With LAK, we obtain for Zn5CaAs4 (P-3m1) (remark: doubtful: it includes the strain energy of another functional's geometry) a formation enthalpy of -0.41 eV/atom. Calculations on ordered Bi2Te0.5Se2.5 (Cm) with r2SCAN+D3(BJ) yield an electron band mass of 0.15 m0. With r2SCAN-L, we obtain for Au3Sr2Ge (R-3m) (biaxially strained by +0.75% in the (0001) plane) an atomic volume of 23.4 Å³ per atom. With DFT (LDA), we obtain for stannite copper cadmium germanium selenide an atomic volume of 22.3 Å³ per atom. In the lab, AlAu2 (γ) shows a formation enthalpy of -104.7 kJ/mol. With DFT-r2SCAN, we obtain for AlAu2 (Cmc21) a formation enthalpy of -0.31 eV/atom. With DFT-r2SCAN, we obtain for Pt3CaB (P4mm) (in the LaPt3B lattice) a DOS within ~0.2 eV of EF of 0.345 states/eV per atom, a Drude ħω_p (rms average over x, y and z) of 4.740 eV, an ωp (basal plane) of 4.633 eV, a free-carrier plasma energy in the c direction of 4.947 eV, a directionally averaged resistivity–mean free path product of 14.79 10⁻¹⁶ Ω m² and an in-plane ρλ product of 16.28 10⁻¹⁶ Ω m². With PET-OMAD-S (machine-learned potential), we obtain for IrRh5 (P4/mmm) an atomic volume of 13.6 Å³ per atom. With DFT-HSE06, we obtain for Nb2H (C222) a formation enthalpy of -0.24 eV/atom. In the lab, CaWO4 (I41/a) at ambient pressure shows a highest zone-centre phonon of 911 cm⁻¹ (room-temperature Raman scattering). Calculations on calcium tungstate (I41/a) (at a pressure of 3 GPa) with PET-OMat-S (machine-learned potential) (remark: without LO-TO splitting) yield a highest Γ-point phonon frequency of 863 1/cm. In experiments on Sc2O2S (P63/mmc), the volume is 13.43 Å³/atom (diffraction). Calculations on Sc2O2S (P-3m1) with DFT-r2SCAN yield an atomic volume of 13.5 Å³ per atom. With DFT-PBEsol, we obtain for Mo2PtCu (Pmm2) a DOS within ~0.2 eV of EF of 0.591 states/eV per atom, a mean magnitude of the group velocity on the Fermi surface of 3.722 10⁵ m/s, a modulus of rigidity (Hill average) of 85.34 GPa, a Hill-averaged Young's modulus of 231.2 GPa, a Poisson's ratio from the Hill-averaged bulk and shear moduli of 0.355 and a polycrystalline longitudinal elastic wave velocity vl of 5.367 km/s. With DFT-PBEsol, we obtain for AlIn4N2As3 (R3m) a wavenumber of the lowest-lying optical phonon at the Brillouin zone centre (negative if imaginary) of 27.84 1/cm. With DFT-PBEsol, we obtain for distrontium cuprate (Immm) (remark: without LO-TO splitting) a highest Γ-point phonon frequency of 524 1/cm. Calculations on CeSH (P63/mmc) (on the lattice of CeSeH) with MACE-MPA-0 (machine-learned potential) yield a wavenumber of the lowest-lying optical phonon at the Brillouin zone centre (negative if imaginary) of 78.27 1/cm. Calculations on AlWSe2S2 (Cmmm) with DFT-r2SCAN yield a DOS within ~0.4 eV of EF of 0.531 states/eV per atom and a largest normal-mode wavenumber at the simulation cell's Brillouin-zone center of 423.1 1/cm. With DFT-PBEsol, we obtain for cristobalite-type aluminum phosphate (I-4) (under uniaxial strain of +0.75% in the [100] direction) (remark: without LO-TO splitting) a highest Γ-point phonon frequency of 1097 1/cm. With r2SCAN+D3(BJ), we obtain for MoWSnS6 (Cm) (under uniaxial strain of +1% in the [010] direction) (remark: without LO-TO splitting) a highest Γ-point phonon frequency of 429 1/cm. Calculations on Al2AgNaS4 (I-4) with HISS yield a calculated minimum direct band gap of 4.462 eV. Calculations on Sc3As2S (Immm) (biaxially strained by -3% in the (100) plane) with DFT-r2SCAN yield a longest Sc bond length in the first coordination shell of 2.685 angstrom and a lattice strain perpendicular to the (100) planes of 1.881 %. Calculations on PdLa2Mg2 (I4/mmm) with DFT-HSE06 yield a compression modulus of 41 GPa. With r2SCAN+SOC, we obtain for YIrP (P-62m) a calculated band gap Eg of 0.00 eV. Calculations on Al3GaN3P (Amm2) with DFT (LDA) yield an atomic volume of 12.5 Å³ per atom. With DFT-PBEsol, we obtain for Al4GaN3As2 (R3m) a DOS within ~0.2 eV of EF of 0.260 states/eV per atom. With DFT-PBEsol, we obtain for Al4NP3 (Amm2) (biaxially strained by +0.75% in the (001) plane) an E(ε) − E(0) of 0.672 meV per atom and an average in-plane stress (tensile positive) of 0.869 GPa.